Simulation summary

Crystal	Space group	Case	experimental value	Method	Volume [Å³ per atom]
AgTlGeH6	P312	-	-	DFT-PBEsol	12.0
MgHgS2	Pmc21	-	-	SCAN+rVV10	23.8
CaO	F-43m	-	CaO (Fm-3m): volume 13.92 Å³/atom (298 K, diffraction)	rigid-ion Morse (force field)	18.6
ScAg3As2O8	C2/m, monoclinic	+1% uniaxial strain along [010]	-	DFT-r2SCAN	13.4
ordered W0.5Mo0.5Se2	Cm, monoclinic	at 4 GPa	-	HSE06+D3	18.7
NaLa2TaS5O	P1	-	-	DFT-r2SCAN	22.4
chalcopyrite ZnSiAs2	I-42d	-	-	DFT-PBEsol	21.3
FeP2	I4/mcm	-	-	HISS	11.1